First-principles data

DFT-HSE06 predicts that the orthorhombic perovskite ScVO3 (001) surface (10.0 Å slab) has a magnetic moment of 0.40 μB per atom.

DFT-r2SCAN predicts that the Sc2MoGa5 (100) surface (I4mm, #107) (9.2 Å slab) has a density of states within about 0.2 eV of the Fermi level of 0.554 states/eV per atom.

DFT-PBEsol predicts that PbO2 (I4/m) has a volume of 17.6 Å³ per atom. Measurements on PbO2 (P42/mnm) find a volume of 13.87 Å³/atom (diffraction).

HSEsol predicts that W2IrRh (I4/mmm, #139) has a density of states within about 0.4 eV of the Fermi level of 0.359 states/eV per atom.

DFT-PBEsol predicts that TbNi2B2C (I4/mmm) has a density of states within about 0.2 eV of the Fermi level of 1.384 states/eV per atom, a spin polarisation near the Fermi level of -70.09 % and a largest spin moment on one atom of 5.864 μB.

DFT-PBEsol gives the point defect Ca_Sr in SrPdSn3 (I4mm, #107) (sublattice concentration 1/5) a density of states within about 0.4 eV of the Fermi level of 0.319 states/eV per atom.

DD-RSH-CAM predicts that the point defect Sb_Sn in Al2SnWO8 (Cm, #8) (sublattice concentration 1/4) (remark: doubtful) has a calculated widest gap near the Fermi level of 2.806 eV.

DFT-PBEsol gives the orthorhombic antiperovskite Ba3GeO (001) surface (3.7 Å slab) a surface energy of 0.54 J/m².